Simulation summary

DFT (PBEsol) predicts that Ga₂Ti₅ (123) [Imma] has a specific surface energy of 2.07 J/m2.
HSE06 hybrid DFT predicts that FLa₄O₂₃W₆ [P1̄] has a calculated band-gap energy of 2.94 eV.
Measurements on GeS (Pnma) find an electronic permittivity of 14.8 (along c). r2SCAN meta-GGA gives orthorhombic GeS [Pnma] an ε∞ (r2SCAN) of 11.43.
r2SCAN meta-GGA gives AcZrO2N [Pna21] an ε∞ (r2SCAN) of 5.81.